trigonal Hf6N (P-31m) by the Boltzmann equation for a metal (on r2SCAN's electron-phonon coupling, with PBEsol's spin-orbit correction) => electron λ_mfp (300 K, r2SCAN, any SOC correction applied) 3.3 nm, intrinsic (phonon-limited) resistivity ρe-ph at room temperature (r²SCAN plus SOC correction, if any) 88.13 μΩ·cm, r2SCAN square-wire resistivity ρ (w = 8 nm, T = 300 K, any SOC correction included) 73.5 μΩ·cm, electron Drude lifetime τD at room temperature from r2SCAN, with spin–orbit correction if any 10.3 fs, electrical resistivity anisotropy ratio (max/min) 1.98, ρph(300 K) along the most conductive axis 59.04 μΩ·cm
cubic HgY (Pm-3m) by revTPSS => cell volume per atom 25.0 Å³/atom [measured: volume 24.96 Å³/atom (diffraction)]
tetragonal ordered CuIn0.5Al0.5S2 (I-4), temperature: 600, bands: hse06, doping: 19 by Boltzmann transport at a constant relaxation time (r2SCAN's bands fitted to HSE06's, with spin-orbit coupling) => S (ne = 10¹⁹ cm⁻³, T = 600 K, constant τ) -204 uV/K, electron conductivity effective mass at 600 K and a carrier concentration of 10¹⁹ cm⁻³ 0.26 m_0, Fermi surface complexity factor at an electron concentration of 10¹⁹ cm⁻³ and 600 K 0.8, doping-optimized n-type power factor at 600 K for a 10 fs scattering time 5.1 μW/(cm K²), best-axis power factor S²σ at optimal electron doping at 600 K for a relaxation time of 10 fs 5.3 μW/(cm K²), best-to-worst-axis S²σ ratio at 600 K, at the electron concentration that maximises the best-axis S²σ 1.2
trigonal IrRb2N2 (P-3m1), (21-30) face by r2SCAN => surface energy per unit area 0.23 J/m2
trigonal CrLaTeO6 (P-31c) by Boltzmann equation in the hybrid HSE06 (remark: without scattering by spins) => max/min LTC anisotropy at room temperature (DFT-HSE06 + BTE) 1.42, HSE06 Boltzmann-transport lattice thermal conductivity κl along the poorest-conducting direction at room temperature 6.51 W/m-K, κl,avg (HSE06, T = 300 K) 8.33 W/m-K
orthorhombic VCaO3 (Pnma) by r2SCAN+U => K0 185 GPa
triclinic AgMn2P2O8 (P-1) by r2SCAN+U => crystal density 4.14 g cm⁻³, E_hull (compound itself excluded from the hull) 12 meV/atom
tetragonal Cu2BaO2 (I4_1/amd) by a thermal average over PBEsol's bands (fitted to HSE06's, with spin-orbit coupling) => hole transport effective mass m*σ from HSE06 bands 1.521 m_0
trigonal AlMn3V2 (P-3m1), (10-13) face by r2SCAN => work function Φ 4.38 eV
orthorhombic Pd2CaSi (Pnma), (011) face by r2SCAN => work function Φ 2.66 eV
tetragonal zirconium oxysulfide (P4/nmm), (001) face by r2SCAN+rVV10 => VBM depth below vacuum 6.98 eV
TlSc3N2 (P63/mmc) by r2SCAN => K0 130 GPa
HoNi2B (P6422) by r2SCAN+rVV10 => crystal density 9.34 g cm⁻³, E_hull (compound itself excluded from the hull) 19 meV/atom, electronic DOS g(EF) 0.29 per eV per atom
epsilon-SnAg3, (001) face by r2SCAN => work function Φ 4.35 eV
orthorhombic SnCaBa (Pnma), temperature: 300, mass of: Ca, mass: 128.0 by Boltzmann equation in r2SCAN, with Ca's mass set to 128 => coherence fraction κC/(κP + κC) at room temperature from r2SCAN BTE calculations with one element's mass modified 7.00 %, r2SCAN BTE 4ph share of heat-carrying phonon scattering at room temperature with mass substitution on one element 9.0 %, κ-weighted median phonon MFP at room temperature with mass substitution on one element (Boltzmann transport, r2SCAN meta-GGA) 19.4 nm, κph,a (300 K, r2SCAN BTE, modified mass for one atomic species) 1.37 W/m-K, b-axis lattice thermal conductivity at room temperature (BTE, r2SCAN) with the atomic mass of one element changed 1.71 W/m-K, c-axis lattice thermal conductivity at room temperature from the Boltzmann transport equation in r2SCAN with the atomic mass of one element altered 1.44 W/m-K
monoclinic Co3ZrSi2 (C2/m) by r2SCAN+rVV10 => modulus of elasticity in shear 109 GPa, E 275 GPa
SrSn3S4 (R-3m) by r2SCAN+rVV10 => crystal density 4.71 g cm⁻³, E_hull (compound itself excluded from the hull) 103 meV/atom, energy of cohesion 3.99 eV atom⁻¹
Sc3MgRh4 (R-3m) by r2SCAN => lowest principal value of ρe-ph at room temperature from r2SCAN with any correction for spin-orbit interaction 5.16 μΩ·cm
normal spinel manganese gallate by r2SCAN, with HSE06's ε∞ => static εr 10.6
trigonal Bi2Sr2Te5 (P-3m1) by r2SCAN+rVV10 => r2SCAN-BTE κl ∥ a at room temperature 2.14 W/m-K, κL along b at room temperature (r2SCAN, phonon BTE) 2.14 W/m-K, κph ∥ c (300 K, BTE, r2SCAN) 0.79 W/m-K, phonon MFP at 50% of cumulative κL at room temperature from the Boltzmann transport equation with r2SCAN 20.3 nm, average LTC at room temperature excluding isotope scattering, from r2SCAN Boltzmann transport calculations 1.70 W/m-K, proportion of heat-carrying phonon scattering due to four-phonon interactions in an r2SCAN BTE calculation at room temperature 8.6 %
alpha-calcium pentafluoroaluminate, (11-2) face by r2SCAN => surface energy per unit area 0.50 J/m2
monoclinic Al7Co2Fe2 (C2/m) by r2SCAN, with independent particles => imaginary refractive index k of the film at 193 nm 2.73, optical constant n of the film at a wavelength of 193 nm 1.37
monoclinic ZnCu2GeSeS3 (Cm) by r2SCAN => r2SCAN-BTE κl ∥ a at room temperature 7.94 W/m-K, κL along b at room temperature (r2SCAN, phonon BTE) 6.92 W/m-K, κph ∥ c (300 K, BTE, r2SCAN) 7.08 W/m-K, phonon MFP at 50% of cumulative κL at room temperature from the Boltzmann transport equation with r2SCAN 206.0 nm, average LTC at room temperature excluding isotope scattering, from r2SCAN Boltzmann transport calculations 7.28 W/m-K, 4-phonon to total scattering rate ratio τ_4ph⁻¹/τ_tot⁻¹ for heat-carrying modes at room temperature (r2SCAN) 12.4 %
CuHg2InS4 (I-42m) by TASK => calculated band-gap energy 0.44 eV